Simulation summary

Compound  Space group  System  Theory  Remark  Result  lab value
orthorhombic SiH3Br  Cmc21, No. 36  at 3 GPa  rVV10  -  computed lowest direct band-gap energy E_dir 4.362 eV  -
orthorhombic HgPb3STe3  Amm2, No. 38  -  hybrid DFT (HSE06)  -  computed lowest direct band-gap energy E_dir 1.094 eV  -
MoSiGe  P3212  at 6 GPa  rSCAN  doubtful: the gap is so narrow that the bands may be crossed or inverted  computed lowest direct band-gap energy E_dir 0.567 eV  -
hexagonal ordered Mg0.75Cd0.25O  P-6m2, No. 187  on the lattice of Mg3ZnO4  hybrid DFT (HSE06)  -  computed lowest direct band-gap energy E_dir 3.304 eV  -
trigonal Cd2MgSSe2  P3m1, No. 156  -  DFT-LDA  doubtful: the gap is so narrow that the bands may be crossed or inverted  computed lowest direct band-gap energy E_dir 0.724 eV  -
Ag2TlBSe4  I-4  -  HSEsol  -  computed lowest direct band-gap energy E_dir 0.954 eV  -
rhombohedral Cd5Mg2S7  R3m, No. 160  -  hybrid DFT (HSE06)  -  computed lowest direct band-gap energy E_dir 2.490 eV  -
K2LiInBr2Cl4  P1  -  hybrid DFT (HSE06)  -  computed lowest direct band-gap energy E_dir 4.534 eV  -
orthorhombic ordered Hg0.8Mg0.2Se0.8Te0.2  Imm2, No. 44  -  HSEsol  -  computed lowest direct band-gap energy E_dir 0.238 eV  -
rhombohedral ordered Hg0.4Zn0.6Se0.8Te0.2  R3m, No. 160  at 6 GPa  hybrid DFT (HSE06)  -  computed lowest direct band-gap energy E_dir 0.785 eV  -
monoclinic ordered LiIn0.5Ga0.5SeTe  C2, No. 5  -  B3PW91  -  computed lowest direct band-gap energy E_dir 2.849 eV  -
rhombohedral LaKSe2  R-3m, No. 166  -  hybrid DFT (HSE06)  -  computed lowest direct band-gap energy E_dir 3.454 eV  -
BeZn4S4Te  R3m  -  DFT (PBEsol)  -  computed lowest direct band-gap energy E_dir 0.295 eV  -
orthorhombic SrKI3  Cmcm, No. 63  at 2 GPa  DFT (PBEsol)  -  computed lowest direct band-gap energy E_dir 3.685 eV  -
monoclinic ordered Zn0.5Cd0.5S0.5Se0.5  Cm, No. 8  -0.5% biaxial strain in the (001) plane  HISS  -  computed lowest direct band-gap energy E_dir 2.551 eV  Zn0.5Cd0.5S0.5Se0.5 (wurtzite, P63mc): band gap 2.45 eV (film, 300 K, optical transmission)
monoclinic Te2SeSO8  Cm, No. 8  -  hybrid DFT (HSE06)  -  computed lowest direct band-gap energy E_dir 4.374 eV  -
monoclinic SnCdAu2S3Te  Cm, No. 8  -  hybrid DFT (HSE06)  doubtful  computed lowest direct band-gap energy E_dir 0.847 eV  -
InGa4P5  R3m  -2% uniaxial strain along [0001]  hybrid DFT (HSE06)  -  computed lowest direct band-gap energy E_dir 1.905 eV  -
rhombohedral ordered Ge0.4Si0.6  R-3m, No. 166  -  HSE12s+SOC  -  computed lowest direct band-gap energy E_dir 1.659 eV  -
rhombohedral ordered ZnGa1.5Al0.5O4  R-3m, No. 166  -1.5% biaxial strain in the (0001) plane  hybrid DFT (HSE06)  -  computed lowest direct band-gap energy E_dir 5.012 eV  -
triclinic ordered ZnAl0.75Ga0.25AsO  P1, No. 1  -  DFT (r2SCAN)  -  computed lowest direct band-gap energy E_dir 1.121 eV  -
tetragonal Al3NP2  P-4m2, No. 115  +3% uniaxial strain along [001], other dimensions held  r²SCANh  -  computed lowest direct band-gap energy E_dir 1.129 eV; energy difference ΔE with respect to the unstrained lattice 6.651 meV per atom; uniaxial stress (tension positive) 4.478 GPa  -
monoclinic In2O3  C2/m, No. 12  -  DD-RSH-CAM  -  computed lowest direct band-gap energy E_dir 3.657 eV  In2O3 (cubic, Ia-3): band gap 2.8 eV (direct)
monoclinic AuAgCl4  C2/c, No. 15  +2% biaxial strain in the (001) plane  SOGGA11-X  -  computed lowest direct band-gap energy E_dir 3.845 eV  -